- rutile chromium dioxide (P42/mnm): r2SCAN+U magnetization M 0.7 Bohr magnetons per atom; vs measured: saturation moment per atom 0.677 μB (0 K)
- Bi3 Br1 Se4 (C2/m): r2SCAN+rVV10 shifted to the HSE06 gap RI (long-wavelength limit) 3.44, electronic part of the relative permittivity (εel) 11.8, index of refraction at 589 nm 4.32, birefringence in the long-wavelength limit 0.407, birefringence at a wavelength of 589 nm 0.904, direct absorption edge (α = 1 μm⁻¹) 1.75 eV
- NaCaSiO3(OH) (P21): r2SCAN meta-GGA EFG tensor eigenvalue Vzz for Si 3.26 ×10²¹ V/m², (Vxx − Vyy)/Vzz at the Si site 0.33
- Cs2AuHgCl (P4/nmm): r2SCAN+rVV10 volume per atom 37 Å3/atom
- Ba3 Mo1 O9 Rh2 (P63/mmc): r2SCAN meta-GGA bulk modulus B 144 GPa
- Al1 Au1 Pd1 Sc1 (F-43m): r2SCAN meta-GGA bulk modulus B 135 GPa
- Bi1 In7 (I4/mmm): r2SCAN meta-GGA worst-axis resistivity scaling figure of merit ρ0 × λ 12.3 ×10⁻¹⁶ Ω m²
- Ba2 Cd2 O2 S1 Te1 (P3m1): r2SCAN+rVV10 formation energy from the elements -1.8 eV/atom
- Pd8 Sb1 Sn2 (C2/m): r2SCAN meta-GGA theoretical band gap 0.0 eV
- As2 Sb3 Se1 Y6 (C2/m): r2SCAN+rVV10 ε″ (interband, 0.5 eV) 0.59, ε″ (interband, 0.75 eV) 0.28, ε″ (interband, 1 eV) 1.2, ε″ (interband, 1.25 eV) 5.3, ε″ (interband, 1.5 eV) 7.7, ε″ (interband, 2 eV) 9.9
- Cs5AsS4Cl2 (Amm2): r2SCAN+rVV10 shifted to the HSE06 gap direct absorption edge (α = 1 μm⁻¹) 3.78 eV, theoretical offset of the absorption onset above the band gap 0.37 eV, direct absorption edge (α = 10 μm⁻¹) 4.25 eV, direct-transition absorption coefficient α(589 nm) 0.00 per μm, photovoltaic efficiency limit of a 0.5 μm film from direct optical transitions 0.5 %
- Fe1 Ni1 (Fd-3m): r2SCAN meta-GGA magnetization M 1.8 Bohr magnetons per atom; vs measured: Fe0.5Ni0.5 (alloy, Fm-3m): saturation moment per atom 1.69 μB (experimental value quoted from Swartzendruber et al.)
- Ca1 Cl12 Mn5 (C2/m): r2SCAN+U+rVV10 E_above_hull 12 meV atom⁻¹, density ρ 2.90 g/cm^3
- B2 Ba1 S4 (R-3): r2SCAN+rVV10 conduction-band effective mass parallel to the ab plane 1.7 m_e, electron m* (∥ c) 1.8 m_e
- Nb1 Ni2 Se2 Te1 (P21/m): r2SCAN+rVV10 Te 5p orbital occupancy per atom 4.2, normalized first moment of the occupied Te 5p projected density of states about EF -3.40 eV, Se 4p orbital occupancy per atom 4.4, normalized first moment of the occupied Se 4p projected density of states about EF -3.86 eV
- Ni3 Te4 Ti1 (P-43m): r2SCAN meta-GGA shortest Ni–Te distance 2.53 Å, shortest Ti–Te distance 2.62 Å
- Al1 Cr4 V1 (F-43m): r2SCAN meta-GGA DOS at the Fermi level 0.42 per eV per atom
- In1 S3 Y1 (Ama2): r2SCAN+rVV10 (remark: elastically unstable) elastic constant C44 -8.1 GPa, elastic constant C55 23.1 GPa, elastic constant C66 15.6 GPa
- Ba2 Ce2 O5 (C2/m): r2SCAN+U shortest Ce–O distance 2.35 Å, shortest Ba–O distance 2.66 Å
- Bi1 Cr2 Gd1 O8 (Imm2): r2SCAN+U electron DOS effective mass 4.0 m_e, conduction band effective density of states Nc at room temperature 2e+20 cm^-3, separation between the lowest conduction band and the next one of the same spin 0.15 eV, energy of the opposite-spin conduction band minimum above the CBM 0.84 eV, hole effective mass mh* 3.5 m_e, valence-band density-of-states effective mass 2.2 m_e
- Cs2 Np1 O2 Se2 (C2/m): r2SCAN+rVV10 volume per atom 29 Å3/atom
- C11H13ClN2O (P-1): r2SCAN+SOC valence-band spin splitting 0.00 meV, valence-band spin-splitting coefficient α 0.00 eV Å, magnitude of the conduction-band spin splitting 0.00 meV, conduction-band spin-splitting constant α 0.00 eV Å
- Al3 Fe4 Ta1 (P4/mmm): r2SCAN meta-GGA EFG tensor eigenvalue Vzz for Ta -9.35 ×10²¹ V/m², (Vxx − Vyy)/Vzz at the Ta site 0.39, absolute value of the nuclear quadrupole coupling constant of tantalum 716 MHz, highest Ta NQR frequency 151 MHz
- Cs4 Ir1 O4 (C2/m): r2SCAN meta-GGA absolute value of the spin moment μS at the Ir site (SOC included) 1.12 Bohr magnetons, absolute value of the spin moment μS at the O site (SOC included) 0.26 Bohr magnetons